Computed values

Task: estimate the GGA-PBEsol result for Ni$_{5}$Sn (Cmmm).
Answer: V/N 12 Å³ per atom

Q: What does GGA-PBEsol give for MgZnSSe (Pmm2) (pressure: 1 GPa)?
A: The V/N is 22 Å³ per atom.

Q: What does vdW-DF-cx give for Mo$_{2}$IrCuAl$_{2}$ (F222)?
A: The V/N is 15 Å³ per atom.

Q: What does r2SCAN meta-GGA give for SrAgO2 (P4/mmm) (+1.6% uniaxial strain along [001])?
A: The V/N is 15 Å³ per atom.

Q: What does WC give for ordered PbSe$_{0.6}$Te$_{0.4}$ (Immm)?
A: The V/N is 31 Å³ per atom.

Q: What does GGA-PBEsol give for SnSe$_{2}$ (stannic selenide) (I-42d) (-3% uniaxial strain parallel to [110]) (remark: doubtful: it relaxed to a cell whose proportions differ from the given one's by over 8%)?
A: The V/N is 30 Å³ per atom.
Experimentally, unstrained SnSe2 (P-3m1) has a volume of 25.64 Å³/atom (diffraction).

Q: What does r2SCAN meta-GGA give for K$_{3}$SbTe$_{3}$ (R3m)?
A: The V/N is 40 Å³ per atom.
As measured, K3SbTe3 (P213) has a volume of 40.09 Å³/atom (diffraction).

Q: What does OFR2 give for TiCoAgCu (P4mm) (pressure: 6 GPa)?
A: The V/N is 13 Å³ per atom.

Task: estimate the MACE-MPA-0 (machine-learned potential) result for Co$_{4}$Ni$_{6}$CuAg (I4/mmm).
Answer: V/N 12 Å³ per atom

Q: What does r2SCAN+rVV10 give for Sn$_{2}$MoSiO$_{6}$ (R3)?
A: The V/N is 15 Å³ per atom.

Q: What does LAK give for Y4PNS2 (P2/m)?
A: The V/N is 21 Å³ per atom.

Task: estimate the r2SCAN+rVV10 result for TaZr2Mn (Immm).
Answer: V/N 18 Å³ per atom